Calculated properties

Compound; Space group; Case; Functional; Cell volume per atom [A^3/atom]; expt.
cubic thallium tetrathiophosphate; No. 217; -; r²SCAN+rVV10; 26.8; Tl3PS4 (Pnma): volume = 26.53 Å³/atom (diffraction)
monoclinic Cs3LuCl6; No. 14; -; hybrid DFT (HSE06); 38.7; -
cubic Cs2PbF6; No. 225; -; r²SCANh; 21.9; -
rhombohedral ZnNi2TeO6; No. 146; -; DFT (r2SCAN); 10.5; -
cubic Ni3VS4; No. 215; -; DFT (r2SCAN); 18.0; -
orthorhombic K2MnO2; No. 71; -; DFT (r2SCAN); 16.2; -
rhombohedral KNa(NO3)2; No. 146; spin-restricted; r²SCANh; 13.9; -
La2MnO4; I4/mmm; -; DFT (r2SCAN); 14.1; -
tetragonal ThNi2Si2; No. 139; -; DFT (r2SCAN); 15.8; volume = 15.87 Å³/atom (diffraction)
monoclinic CoTi2Se4; No. 12; -; DFT (r2SCAN); 19.0; -
rhombohedral strontium ferrate(IV); No. 166; -; r²SCAN+U; 12.0; -
hexagonal LiTcN2; No. 194; -; DFT (r2SCAN); 9.0; -